First-principles data

Al$_{3}$ScLa$_{2}$O$_{9}$ in Cmmm, at 8 gigapascals | PBE | cell volume per atom: 10.3 Å³ per atom
Na$_{5}$Ag$_{3}$O$_{4}$ in I4/mmm | PBE | density: 4.228 g/cc | average nearest-neighbor distance ⟨d$_{NN}$⟩: 2.193 Å | lattice parameter a: 6.882 Å | cell parameter along the c axis: 8.335 Å | avg. NN distance at the Ag site (2 neighbors): 2.068 Å
Fe$_{2}$CoSr$_{3}$O$_{6}$ in P4/mmm | PBE | cell volume per atom: 13.5 Å³ per atom
K in Im-3m, at 3 GPa | AM05 | density of states N(E) averaged over approximately E$_{F}$ ± 0.2 eV: 0.679 states/eV per atom | mean magnitude of the group velocity on the Fermi surface: 8.008 10⁵ m/s | direction-averaged ω$_{p}$: 4.716 eV | ⟨ρλ⟩ (orientational average): 17.35 10⁻¹⁶ Ω m² [measured: K (Im-3m) at ambient pressure: plasma energy = 3.9 eV]
Sc$_{2}$Ge$_{2}$Te$_{5}$ in P$\bar{3}$m1, (11$\bar{2}$0)-plane biaxial strain: +1%, cell clamped out of plane | r²SCAN+rVV10 (remark: doubtful) | effective mass of electrons: 0.58 m₀
HfS2, sheet | PBE | harmonic mean of the directional hole effective masses: 0.259 m₀
WMg$_{2}$B$_{6}$ in P6/mmm, (0001) biaxial strain, ε = +1% | PET-OMat-S (machine-learned potential) | total energy per atom referenced to zero strain: 3.387 meV atom⁻¹ | mean in-plane stress σ$_{∥}$ (positive = tensile): 5.678 GPa
BiCs$_{2}$SbO$_{4}$ in P1 | PBEsol | energy per atom referenced to the C2-ordered phase with 100% unlike pairs: 1.171 meV atom⁻¹
Hf4AuCuAl6 in C2/m, +1% biaxial strain in the (001) plane | PET-OMat-S (machine-learned potential) | cell volume per atom: 17.3 Å³ per atom
SnCuF$_{6}$ in R$\bar{3}$, under uniaxial strain of +1% in the [0001] direction | PBEsol | cell volume per atom: 13.4 Å³ per atom [measured: unstrained SnCuF6 (R-3): volume = 13.12 Å³/atom (diffraction)]
AlN (aluminium nitride), 2D slab | PBE+D3 | ionization potential: 5.32 eV
V$_{2}$Pr$_{2}$O$_{7}$ in Fd$\bar{3}$m | PBEsol | net spin moment: 0.55 μ_B/atom
NiAl2 in I4/mmm, +4.5% shear strain between [001] and [100] | PW91 (remark: without LO-TO splitting) | highest Γ-point phonon frequency: 451 cm⁻¹
Re$_{3}$NbS$_{4}$Se$_{4}$ in Pm | LDA | cell volume per atom: 18.5 Å³ per atom
GaIn$_{2}$Te$_{2}$S$_{2}$ in Pm, under uniaxial strain of +3% in the [100] direction | PBE+D3(BJ) | density of states N(E) averaged over approximately E$_{F}$ ± 0.4 eV: 0.267 states/eV per atom | total energy per atom referenced to zero strain: 2.663 meV atom⁻¹ | longitudinal stress in uniaxial tension (+) or compression (−): 1.047 GPa
Y$_{3}$Si$_{6}$N$_{11}$ in P4bm, at 3 gigapascals | PBE (remark: doubtful) | effective mass of electrons: 2.05 m₀
Li2Pd3SeO8 in R-3m, on the lattice of Li2Pd3TeO8 | r²SCAN+rVV10 | density of states N(E) averaged over approximately E$_{F}$ ± 0.4 eV: 0.383 states/eV per atom
ReNbS$_{2}$Se$_{2}$ in P3m1 | LDA | formation energy: -0.79 eV atom⁻¹
hexagonal lithium iodide | GW (G0W0@PBE) | calculated band-gap energy: 6.25 eV [measured: LiI (P63mc): optical gap = 6.12 eV (film, exciton spectrum)]
LaF$_{3}$ (lanthanum(III) fluoride) in Pnma | PBE | cell volume per atom: 14.7 Å³ per atom [measured: LaF3 (P-3c1): volume = 13.69 Å³/atom (diffraction)]
ordered Hf$_{0.5}$Ti$_{0.5}$O$_{2}$ in R$\bar{3}$m | PBEsol | harmonic mean of the directional hole effective masses: 0.635 m₀
ordered Na$_{0.25}$K$_{0.75}$H in Pmmm | r2SCAN | calculated band-gap energy: 3.34 eV
H$_{4}$MnO$_{2}$Cl$_{2}$ in C2/m | PBE | avg. NN distance at the Mn site (2 neighbors): 2.136 Å
CdZn3O4 in P-43m | PBEsol (remark: doubtful: the gap is so narrow that the bands may be inverted) | effective mass of electrons: 0.05 m₀
α-lithium ferrophosphate, (001) biaxial strain, ε = +0.5% | LAK | calculated band-gap energy: 1.19 eV
Mg3PAs in Pmm2 | PBEsol (remark: doubtful) | harmonic mean of the directional hole effective masses: 0.331 m₀
TiCa$_{2}$SiO$_{6}$ in P4/mmm | PBEsol | cell volume per atom: 10.3 Å³ per atom [measured: TiCa2SiO6 (Fm-3m): volume = 10.17 Å³/atom (diffraction)]
HfTe$_{2}$ (hafnium(IV) telluride) in P$\bar{3}$m1 | rSCAN | density of states N(E) averaged over approximately E$_{F}$ ± 0.2 eV: 0.231 states/eV per atom | mean magnitude of the group velocity on the Fermi surface: 4.852 10⁵ m/s
Ga$_{2}$YN$_{3}$ in P3m1 | MACE-MPA-0+D3(BJ) (machine-learned potential) (remark: without LO-TO splitting) | highest Γ-point phonon frequency: 697 cm⁻¹
ordered LiCl$_{0.75}$Br$_{0.25}$ in C2/m | HSE06@PBE | calculated band-gap energy: 6.80 eV
GaGe in P6$_{3}$mc, constrained to the SnGe lattice | MS2 | density of states N(E) averaged over approximately E$_{F}$ ± 0.2 eV: 0.871 states/eV per atom
Ni$_{2}$Co$_{2}$SiGe$_{3}$ in Pm, under uniaxial strain of -3% in the [010] direction | PBEsol | lattice parameter a: 5.364 Å | unit-cell edge length b: 3.155 Å | cell parameter along the c axis: 5.910 Å | density: 7.989 g/cc | average nearest-neighbor distance ⟨d$_{NN}$⟩: 2.299 Å | shortest bond length from Ni to its first coordination sphere: 2.279 Å